First-principles data

Formula	Symmetry	Case	Method	Remark	Result	expt.
MoSeTe	P-6m2	uniaxial strain ε = +2.25% along [1-100]	optB88-vdW	-	computed electronic band gap 0.30 eV	-
HgCd3Te4	Pm	uniaxial strain ε = +1.5% along [010]	PBE	-	volume 36.3 Å3/atom	-
SnHfMg2O6	R3	-	PBE	-	K0 157 GPa	-
Tl2CdSnTe4	I-42m	+1.5% uniaxial strain along [110], other dimensions held	PBE	doubtful	CBM effective mass 0.19 m₀	-
wurtzite indium monophosphide	P63mc	-	HSE06@PBE	-	computed electronic band gap 1.40 eV	InP (P63mc): band gap 1.42 eV (nanostructure, 300 K, photoluminescence)
rhombohedral germanium(II) telluride	-	+1.6% biaxial strain in (11-20), no Poisson relaxation	r2SCAN	-	ΔE vs. the undeformed cell 3.030 meV atom⁻¹; mean in-plane stress σ∥ (positive = tensile) 1.206 GPa	-
Pb3CdSSe3	R3m	-	PET-OMAD-S (machine-learned potential)	-	elastic tensor component C44 30.95 GPa; Poisson's ratio (Voigt–Reuss–Hill average) 0.329; isotropic aggregate VP 3.212 km s⁻¹; shear sound speed (polycrystalline) 1.621 km s⁻¹; Debye temperature from elastic constants 182.4 K	-
TaSrP2Cl	Ima2	-	PBEsol	-	volume 22.8 Å3/atom	-